With PET-OMat-S (machine-learned potential), we obtain for wurtzite HgS (P6_3mc, #186) an E_f of -0.1 eV atom⁻¹. In experiments on HgS (phase not stated), the formation enthalpy is -58.16 kJ/mol (298 K).
Calculations on arsenopyrite-type FeSbS with PET-OMat-S (machine-learned potential) yield an E_f of -0.4 eV atom⁻¹.
With PBE, we obtain for MnP-type NiGe (remark: doubtful: it includes the strain energy of another functional's geometry) an E_f of -0.2 eV atom⁻¹.
Calculations on WTiO4 (Imm2, #44) with PBE yield an E_f of -2.3 eV atom⁻¹.
With PBE, we obtain for SiSeS (I2_12_12_1, #24) an E_f of -0.5 eV atom⁻¹.
Calculations on Ta3Pb3SeS5 (P31m, #157) with LDA yield an E_f of -1.0 eV atom⁻¹.
With MS2, we obtain for Al2GaB3N3P3 (P31m, #157) (remark: doubtful: it includes the strain energy of another functional's geometry) an E_f of -0.7 eV atom⁻¹.
Calculations on Sn3Se5S (R3) with PET-OMat-S (machine-learned potential) (remark: doubtful: it includes the strain energy of another functional's geometry) yield an E_f of -0.3 eV atom⁻¹.
Calculations on alpha-PbO2-type SnO2 with PBE+D3 (remark: doubtful: it includes the strain energy of another functional's geometry) yield an E_f of -1.5 eV atom⁻¹. As measured, SnO2 (rutile, P42/mnm) has a formation enthalpy of -138.8 kcal/mol.
With PBE+D3(BJ), we obtain for a sheet of Mo3ReS8 (Cm, #8) (layer number N = 1) an E_f of -0.8 eV atom⁻¹.
With LAK, we obtain for ordered Hf0.5Ti0.5O2 (P2_1/m, #11) (remark: doubtful: it includes the strain energy of another functional's geometry) an E_f of -3.6 eV atom⁻¹. When HfTiO4 (orthorhombic alpha-PbO2 type, disordered, Pbcn) is measured, the formation enthalpy is -2034 kJ/mol (powder, 298 K, oxide-melt solution calorimetry with tabulated oxide enthalpies).
Calculations on TiMoP (Pmn2_1, #31) with AM05 (remark: doubtful: it includes the strain energy of another functional's geometry) yield an E_f of -0.9 eV atom⁻¹.
Calculations on ordered Si2.5Sn0.25Ge0.25C2 (P1, #1) with BLYP (remark: doubtful: it includes the strain energy of another functional's geometry) yield an E_f of 0.3 eV atom⁻¹.
Calculations on Hf3Ta5C5 (Cm) with r2SCAN (remark: doubtful: it includes the strain energy of another functional's geometry) yield an E_f of -0.8 eV atom⁻¹.
Calculations on Al2ClF5 (I4/mmm, #139) with SevenNet-l3i5 (machine-learned potential) yield an E_f of -3.1 eV atom⁻¹.
Calculations on ordered LiAl0.5In0.5Te2 (I-4, #82) with LDA (remark: doubtful: it includes the strain energy of another functional's geometry) yield an E_f of -0.6 eV atom⁻¹.
Calculations on LaYTa2O8 (C2, #5) with PBE yield an E_f of -3.3 eV atom⁻¹.
Calculations on ordered Ga0.5Al0.5P0.5Sb0.5 (R3m, #160) with MACE-MPA-0 (machine-learned potential) yield an E_f of -0.2 eV atom⁻¹.
Calculations on FeNiP4 (P2/m, #10) with PET-OMat-S (machine-learned potential) yield an E_f of -0.5 eV atom⁻¹.
With PET-OMAD-S+D3(BJ) (machine-learned potential), we obtain for ordered InAs0.25Sb0.75 (P-43m, #215) an E_f of 0.0 eV atom⁻¹.
Calculations on LaYAl2O6 (R32, #155) with LAK yield an E_f of -3.6 eV atom⁻¹.
Calculations on a sheet of Sb4SSeTe4 (Cm) (1 layer) with LDA (remark: doubtful: it includes the strain energy of another functional's geometry) yield an E_f of -0.1 eV atom⁻¹.
With SevenNet-l3i5 (machine-learned potential), we obtain for TiVGe4 (F222) an E_f of -0.3 eV atom⁻¹.
With r2SCAN+D3(BJ), we obtain for LaSbO4 (Pbcn, #60) an E_f of -2.6 eV atom⁻¹.
Calculations on rhombohedral Al4C3 (R-3m) with SevenNet-l3i5 (machine-learned potential) yield an E_f of -0.2 eV atom⁻¹. As measured, it has a formation enthalpy of -209 kJ/mol, or -0.309 eV/atom (298 K).
With PBEsol, we obtain for Si9C (R3m) an E_f of 0.2 eV atom⁻¹.
With r2SCAN, we obtain for Ti2ZrNbSi8 (Cm, #8) an E_f of -0.5 eV atom⁻¹.
Calculations on Sc4InN5 (I4/mmm) with PET-OMAD-S (machine-learned potential) yield an E_f of -1.6 eV atom⁻¹.
Calculations on Si4GeC3 (P-43m) with PBE (remark: doubtful: it includes the strain energy of another functional's geometry) yield an E_f of 0.2 eV atom⁻¹.
With MACE-MPA-0 (machine-learned potential), we obtain for Hf3ZrSeS3Te4 (Cm) (remark: doubtful: it includes the strain energy of another functional's geometry) an E_f of -1.2 eV atom⁻¹.
Calculations on A-Gd2O3 with PBEsol yield an E_f of -3.6 eV atom⁻¹. When Gd2O3 (Ia-3) is measured, the formation enthalpy is -1819.6 kJ/mol (298.15 K).
With PET-OMAD-S (machine-learned potential), we obtain for Si3CGe2 (I-4m2, #119) an E_f of 0.2 eV atom⁻¹.